Crystal, Space group, Case, measured, Theory, Atomic volume [A^3/atom]
Mg2GeO4, Fd-3m, +2% biaxial strain in the (110) plane, unstrained Mg2GeO4 (Fd-3m): volume = 10.01 Å³/atom (diffraction), PBEsol, 10.4
hcp Pd, P63/mmc, -, Pd (Fm-3m): volume = 14.71 Å³/atom (diffraction), PBE, 15.4